First-principles data

Crystal & Space group & Case & Method & Remark & Computed E_g [eV] & experiment \\
\hline
rutile-type SiO2 (001) & - & film 12.1 angstroms in thickness & PBE & - & 2.45 & bulk SiO2 (P42/mnm): optical gap 8.75 eV (single crystal, 290 K, optical absorption threshold) \\
SnSi5 (11-20) & P3m1, trigonal & 4.0 Å film with H-terminated surfaces & HSE06@PBE & - & 2.75 & - \\
Cs2SnBr2I4 (110) & Imm2, orthorhombic & film 6.9 angstroms in thickness & HSE06@PBE & - & 1.69 & Cs2SnBr2I4 (alloy, Fm-3m): band gap 1.4 eV (film, from diffuse reflectance spectra) \\
alpha-GeTe & R3m & (11-20) surface, 10.4 Å film & PBE & - & 0.49 & bulk GeTe (R3m): optical gap 0.8 eV (crystalline, approximate absorption edge, probably Burstein-shifted above the true gap) \\
Ga5As4Sb (100) & Imm2, orthorhombic & film 8.2 angstroms in thickness & HSE06@PBE & - & 1.49 & - \\
Ti3NbCN3 & R3m & - & PBEsol & - & 0.00 & - \\
InGaS2 & R3m, rhombohedral & - & HSE06@PBE & - & 1.64 & - \\
Hg2ZnTe3 & Imm2 & - & PBEsol & - & 0.00 & - \\
K2AgP & Cmcm & - & HSE06 & - & 1.85 & - \\
zinc-blende ZnS & F-43m, cubic & - & HSE06@PBE & - & 3.40 & band gap 3.7 eV (sphalerite, 0 K) \\
ErPt5 & Cmmm, orthorhombic & - & PBEsol & - & 0.00 & - \\
CuGaSSe & P3m1, trigonal & - & r2SCAN+rVV10 & - & 0.00 & CuGaSSe (I-42d): optical gap 1.92 eV (temperature not clearly stated, probably 77 K, absorption) \\
Cu2ZnSnSSe3 & P1, triclinic & - & LDA & - & 0.00 & Cu2ZnSn(S0.25Se0.75)4 (alloy, kesterite, I-4): optical gap 1.1 eV (film, solar cell absorber, S/(S+Se) ratio by EDS, external quantum efficiency) \\
Cs4Ba3Na5 & Amm2, orthorhombic & - & MS2 & - & 0.00 & - \\
ilmenite-type MgSnO3 (0001) & - & film 4.7 angstroms in thickness & PBEsol & - & 3.15 & MgSnO3 (phase not stated): optical gap 3.38 eV (film, direct allowed, spray-deposited from 1:1 Mg:Sn solution, annealed at 500 C, Tauc plot) \\
Sr & Fm-3m & (001) surface, 12.0 Å film & HSE06 & doubtful: the step to a band edge, which was taken from another method's bands, may not hold here & 0.00 & bulk Sr (Fm-3m): band gap 0 eV (a metal, no gap) \\
SrCu2O3 & Pmmn & (100) surface, 8.0 Å film & r2SCAN & - & 0.15 & - \\
Ti4NbN5 (001) & Immm, orthorhombic & film 22.8 angstroms in thickness & PW91 & - & 0.00 & - \\
AlN (10-10) & - & film 13.5 angstroms in thickness & HSE06@PBE & - & 4.01 & bulk AlN (adamantine, P63mc): band gap 6.2 eV (300 K) \\
InGaAlAs3 (11-20) & P3m1, trigonal & film 6.2 angstroms in thickness & HSE06 & - & 1.03 & - \\
NiAs-type ZrTe (10-10) & P63/mmc, hexagonal & film 12.8 angstroms in thickness & PBEsol & - & 0.00 & - \\
NaZnAs & P4/nmm & (100) surface, 10.3 Å film & HSE06@PBE & - & 0.82 & - \\
InGa3Sb4 & R3m, rhombohedral & - & LDA & - & 0.00 & Ga0.75In0.25Sb (alloy, F-43m): band gap 0.5 eV (polycrystal, 300 K, electrical and optical) \\
L12 PtAu3 (111) & - & film 4.7 angstroms in thickness & PBE & - & 0.00 & - \\
In2Ga2Se3Te & Pm, monoclinic & 2D form, 2 layers thick & PBEsol+D3(BJ) & - & 1.01 & - \\
zinc-blende SnC (110) & - & 7.2 Å film with H-terminated surfaces & PBE & - & 2.05 & - \\
KBiAlTaO6 & P4mm, tetragonal & - & HSE06@PBE & - & 3.94 & - \\
MgSnAs2 (11-20) & R3m, rhombohedral & film 6.5 angstroms in thickness & PBE & doubtful: the gap is so narrow that the bands may be crossed or inverted & 0.08 & - \\
BiIr2NbS8 & Pmn21 & sheet, 2 layers & HSE06 & - & 0.65 & - \\
CdI2-type NiO2 & - & - & r2SCAN+rVV10 & - & 1.11 & - \\
In2SbBi & P4mm, tetragonal & 2D form, 2 layers thick & PBE+D3(BJ) & - & 0.00 & - \\
In3GaN4 & Cm & (010) surface, 6.9 Å film & SCAN & - & 0.88 & - \\